{"formula": "trigonal CdHgSTe", "sg": "P3m1, no. 156", "case": "neutral Vac_S defect (site 2 of 3), 36-atom simulation cell", "xc": "r2SCAN", "average nearest-neighbor outward relaxation at the defect site [Å]": -0.035, "maximum host-atom displacement Δr_max [Å]": 1.748}
{"formula": "monoclinic HfNb2Se6", "sg": "C2/m, no. 12", "case": "isolated sheet, 1-layer slab", "xc": "HISS", "theoretical E_gap [eV]": 0.00}
{"formula": "Ir3B2", "sg": "Fdd2", "case": "neutral He interstitial, 30-atom cell, Ir-rich", "xc": "PBEsol", "energy of formation [eV]": 3.80}
{"formula": "MgScGa", "sg": "P-62m", "case": "(10-10) surface, 18.1 Å film", "xc": "PBEsol", "theoretical E_gap [eV]": 0.00}
{"formula": "PbBrI", "sg": "Pnma", "case": "(100) surface, 8.7 Å film", "xc": "rMS-RPBEl", "remark": "doubtful: it includes the strain energy of another functional's geometry", "surface energy [J m⁻²]": -0.02}
{"formula": "hexagonal In2Ni3(10-11) surface", "sg": "P63/mmc, no. 194", "case": "8.5 Å thick film", "xc": "r2SCAN+rVV10", "D(E) averaged from about 0.2 eV below to about 0.2 eV above E_F [states/eV per atom]": 0.584}
{"formula": "rhombohedral Br3Sc", "sg": "R-3, no. 148", "case": "isolated sheet, 2-layer stack", "xc": "r2SCAN+D3(BJ)", "cleavage energy [J m⁻²]": 0.20}
{"formula": "MgBeHg6S8", "sg": "F-43m", "xc": "PET-OMAD-S (machine-learned potential)", "Hill shear modulus [GPa]": 17.67, "aggregate Young's modulus Y (VRH) [GPa]": 48.30, "ω_max(Γ) of the simulation cell [cm⁻¹]": 423.5, "mixing energy relative to BeHg3S4 and MgHg3S4 in the P-43m structure [meV/atom]": 16.04, "polycrystalline Poisson's ratio ν (Hill average)": 0.367, "isotropic aggregate V_P [km/s]": 3.548}
{"formula": "tetragonal GeS2", "sg": "P42/nmc, no. 137", "case": "Cr_Ge defect, sublattice concentration 1/8", "xc": "HSE06+D3(BJ)", "remark": "doubtful: it includes the strain energy of another functional's geometry", "substitution energy E_sub [eV]": 0.37}
{"formula": "LaPdAs", "sg": "P63/mmc", "case": "(11-20) surface, 8.7 Å film", "xc": "r2SCAN", "average nearest-neighbor distance ⟨d_NN⟩ [Å]": 2.676, "slab thickness d between the centres of the outermost atoms [Å]": 6.783, "minimum nearest-neighbour distance [Å]": 2.491}
{"formula": "tetragonal AgGaS2", "sg": "I4/mcm, no. 140", "xc": "PBEsol", "mean atomic volume [Å3/atom]": 19.3, "expt.": "AgGaS2 (I-42d): volume 21.30 Å³/atom (diffraction)"}
{"formula": "BaPtCu", "sg": "P-6m2", "case": "Ni substituting for Pt, 1 in 8", "xc": "PBEsol", "substitution energy E_sub [eV]": 1.50}
{"formula": "tetragonal BCuS2", "sg": "I-42d, no. 122", "case": "Te_B defect, sublattice concentration 1/8", "xc": "r2SCAN", "substitution energy E_sub [eV]": 4.19}
{"formula": "monoclinic CaO4Sr", "sg": "C2, no. 5", "case": "Yb_Ca defect, sublattice concentration 1/9", "xc": "AM05", "remark": "doubtful; 4f levels left out", "theoretical maximum gap around the Fermi energy [eV]": 2.648}
{"formula": "monoclinic B3W4(110) surface", "sg": "C2/m, no. 12", "case": "11.8 Å thick film", "xc": "PET-OMat-S (machine-learned potential)", "surface energy [J m⁻²]": 3.48}
{"formula": "delta-AuSn", "case": "Y_Sn defect, 6.25% Y substitution", "xc": "mBEEF", "D(E) averaged from about 0.4 eV below to about 0.4 eV above E_F [states/eV per atom]": 0.345}
{"formula": "trigonal CaCuSn", "sg": "P31m, no. 157", "case": "neutral Ca_i defect, 27-atom supercell, referenced to the pure elements", "xc": "optPBE-vdW", "remark": "doubtful: it includes the strain energy of another functional's geometry", "energy of formation [eV]": 2.56}
{"formula": "tetragonal Ga2LaNiRh(100) surface", "sg": "P4/nmm, no. 129", "case": "8.5 Å thick film", "xc": "HISS", "remark": "doubtful: it includes the strain energy of another functional's geometry", "surface energy [J m⁻²]": 1.48}
{"formula": "monoclinic Ca2CrNbO6", "sg": "P21/c, no. 14", "xc": "r2SCAN+rVV10", "remark": "not the ground state", "maximum local spin moment [Bohr magnetons]": 2.495}
{"formula": "orthorhombic AsAuTe", "sg": "Pnma, no. 62", "xc": "r2SCAN", "D(E) averaged from about 0.4 eV below to about 0.4 eV above E_F [states/eV per atom]": 0.264}
{"formula": "BaMg8Al4", "sg": "I4/mmm", "case": "Ca substituting for Mg (10-fold site), 1 in 32", "xc": "r2SCAN", "lattice constant a [Å]": 10.11, "length of lattice vector c [Å]": 5.793, "average distance from the dopant site to its 10 nearest neighbors [Å]": 3.183, "relative change in volume per atom [%]": 1.484}
{"formula": "Hf2TaZr3GaBi2", "sg": "Amm2", "xc": "HSE06", "remark": "doubtful: it includes the strain energy of another functional's geometry", "formation enthalpy [eV/atom]": -0.43}
{"formula": "Ca5PdAu4", "sg": "P4/mmm", "xc": "r2SCAN", "mean atomic volume [Å3/atom]": 23.0}
{"formula": "β-BiCsS2(001) surface", "case": "7.2 Å thick film", "xc": "HSE12s", "E_vac − E_CBM [eV]": 2.19}